Calculated properties

crystal  space group  theory  result  experiment
zinc-blende beryllium telluride  -  PBE  Voigt–Reuss–Hill shear modulus 40.71 GPa; E_Hill 98.60 GPa; second-order elastic constant C11 97.38 GPa; second-order elastic constant C12 36.61 GPa; second-order elastic constant C44 49.51 GPa  BeTe (F-43m): C11 = 89 GPa (film, Raman frequencies of folded acoustic phonons)
thortveitite-type Cd2As2O7  C2/m  PBE  Voigt–Reuss–Hill shear modulus 30.57 GPa; E_Hill 82.41 GPa; Poisson's ratio (Voigt–Reuss–Hill average) 0.348; longitudinal sound velocity vl (polycrystalline) 5.060 km/s; vt (polycrystal) 2.445 km/s; Debye temperature ΘD from the average sound velocity 336.6 K  -